At the r2SCAN level, orthorhombic GeCu₂O₄ (space group Fddd) shows a unit cell dimension a of 7.879 angstrom, a b of 7.879 angstrom and a unit cell dimension c of 9.772 angstrom.

At the r²SCAN+D3(BJ) level, 1T-SiTe₂ shows a unit cell dimension a of 3.780 angstrom and a unit cell dimension c of 6.733 angstrom.

At the PBEsol level, orthorhombic PbSbO₂Cl (space group Cmcm) shows a unit cell dimension a of 5.590 angstrom, a b of 12.08 angstrom, a unit cell dimension c of 5.439 angstrom, a mass density of 7.170 g/cm³, a mean nearest-neighbour distance of 2.387 angstrom and a mean bond length at the Pb site for 4-fold coordination of 2.499 angstrom. As measured, it has a = 5.603, b = 12.245, c = 5.448 Å (diffraction, on the paper's own axes) and a density of 7.06 g/cm³ (nadorite, single crystal, calculated from X-ray cell).

According to r2SCAN, a substitutional Si impurity at the Al site in kappa-Co₃AlC (with 12.5% silicon) has a unit cell dimension a of 3.682 angstrom, a doped-site bond distance d_avg, averaged over the 12 nearest neighbours of 2.549 angstrom and a relative change in volume per atom of -0.273 %.

According to PBEsol, monoclinic CsAsH₂ (space group Cm) has a unit cell dimension a of 7.906 angstrom, a b of 5.939 angstrom and a unit cell dimension c of 4.293 angstrom.

At the r2SCAN level, monoclinic MgCdZnO₃ (space group P2/m) shows a unit cell dimension a of 5.440 angstrom, a b of 3.128 angstrom, a unit cell dimension c of 7.653 angstrom and a conventional-cell β of 90.22 deg.

At the r2SCAN level, monoclinic Ti₃Rh₄In (space group C2/m) shows a unit cell dimension a of 7.564 angstrom, a b of 4.367 angstrom, a unit cell dimension c of 7.864 angstrom, a mass density of 9.042 g/cm³, a mean nearest-neighbour distance of 2.576 angstrom and a mean bond length at the Ti site for 8-fold coordination of 2.681 angstrom.

According to r2SCAN, a substitutional B impurity at the Si site (site 3 of 7) in orthorhombic Ge₅Si₇ (space group Pmm2) (1 of 28 replaced) has a unit cell dimension a of 3.887 angstrom, a b of 3.878 angstrom, a unit cell dimension c of 16.54 angstrom, a doped-site bond distance d_avg, averaged over the 4 nearest neighbours of 2.138 angstrom and a relative change in volume per atom of -1.668 %.

At the r2SCAN level, a substitutional Hf impurity at the Ti site (11-fold site) in trigonal Ti₂As (space group P31m) (1 of 18 replaced) shows a unit cell dimension a of 6.812 angstrom, a unit cell dimension c of 3.610 angstrom, a doped-site bond distance d_avg, averaged over the 11 nearest neighbours of 2.905 angstrom and a relative change in volume per atom of 0.955 %.

At the r2SCAN level, Ta substituting for Ti in A15 Ti3Ir (space group Pm-3n) (1 in 24) shows a unit cell dimension a of 5.002 angstrom, a doped-site bond distance d_avg, averaged over the 14 nearest neighbours of 2.918 angstrom and a relative change in volume per atom of 0.360 %.

According to PBEsol, a film, in (010) orientation, of YPtAg (~14 Å thick, indexed on the ordered crystal's axes) has a unit cell dimension a of 4.496 angstrom, a b of 5.546 angstrom, a mean nearest-neighbour distance of 2.779 angstrom and an out-of-plane distance between the outermost atoms of 12.65 angstrom.

At the r2SCAN level, rhombohedral La₂YSc (space group R3m) shows a unit cell dimension a of 3.617 angstrom, a unit cell dimension c of 34.71 angstrom, a mass density of 5.216 g/cm³, a mean nearest-neighbour distance of 3.493 angstrom and a shortest interatomic contact of 3.437 angstrom.

According to r2SCAN, a substitutional Cu impurity at the Ni site in orthorhombic MgNiO₂ (space group Pmmm) (1 of 8 replaced) has a unit cell dimension a of 2.966 angstrom, a b of 2.969 angstrom, a unit cell dimension c of 4.149 angstrom, a doped-site bond distance d_avg, averaged over the 6 nearest neighbours of 2.112 angstrom and a relative change in volume per atom of 0.283 %.

At the r2SCAN level, a substitutional Pb impurity at the In site in tetragonal SrNi₄In₂ (space group I4/mcm) (1 of 8 replaced) shows a unit cell dimension a of 7.890 angstrom, a unit cell dimension c of 7.849 angstrom, a doped-site bond distance d_avg, averaged over the 8 nearest neighbours of 2.697 angstrom and a relative change in volume per atom of 0.465 %.

At the r2SCAN level, a substitutional Pb impurity at the Al site in delafossite CuAlO₂ (space group R3̄m) (1 of 13 replaced) shows a unit cell dimension a of 2.905 angstrom, a unit cell dimension c of 16.98 angstrom, a doped-site bond distance d_avg, averaged over the 6 nearest neighbours of 2.248 angstrom and a relative change in volume per atom of 4.511 %.

According to r²SCAN+D3(BJ), As substituting for Se in Sb6S2Se2Te5 (space group C2/m) (16.7% As) has a unit cell dimension a of 21.38 angstrom, a b of 4.145 angstrom, a unit cell dimension c of 10.42 angstrom, a doped-site bond distance d_avg, averaged over the 6 nearest neighbours of 2.916 angstrom and a relative change in volume per atom of -0.823 %.